DFT results

Ni2BiBr (R-3m), at 2 GPa | PET-MAD-S 1.6 (machine-learned potential) | volume: 18 Å³ per atom
hexagonal CrNbS$_4$ (P-6m2, hexagonal), +0.5% biaxial strain parallel to (0001) | rVV10 (remark: doubtful) | volume: 18 Å³ per atom
coesite (SiO2) (C2/c) | DFT (PBEsol) | volume: 12 Å³ per atom; vs experiment: volume 11.45 Å³/atom (diffraction)
orthorhombic Co$_3$RuSi$_8$ (Cmmm, orthorhombic), pressurized to 4 GPa | DFT (PBE) | volume: 13 Å³ per atom
monoclinic HfCl$_4$ (P2/c, monoclinic) | r2SCAN+D3(BJ) (remark: doubtful) | volume: 27 Å³ per atom; vs experiment: volume 27.35 Å³/atom (diffraction)
monoclinic GeSi$_{11}$ (C2, monoclinic) | PET-OMAD-S (machine-learned potential) | volume: 20 Å³ per atom
In3SSeTe (Cm) | PBE+D3(BJ) | volume: 31 Å³ per atom
orthorhombic Pb$_2$SnSe$_3$ (Pmmm, orthorhombic), pressurized to 1.5 GPa | DFT (PBE) | volume: 26 Å³ per atom
CuPt (P4/mmm), at 1.5 GPa | CHGNet 0.3.0 (machine-learned potential) | volume: 14 Å³ per atom
CuZnSi2O6 (R3) | DFT (PBEsol) | volume: 9 Å³ per atom
InSb | DFT (r2SCAN) | volume: 35 Å³ per atom; vs experiment: volume 33.98 Å³/atom (diffraction)
hexagonal TiReS$_4$ (P-6m2, hexagonal), pressurized to 6 GPa | r2SCAN+rVV10 | volume: 17 Å³ per atom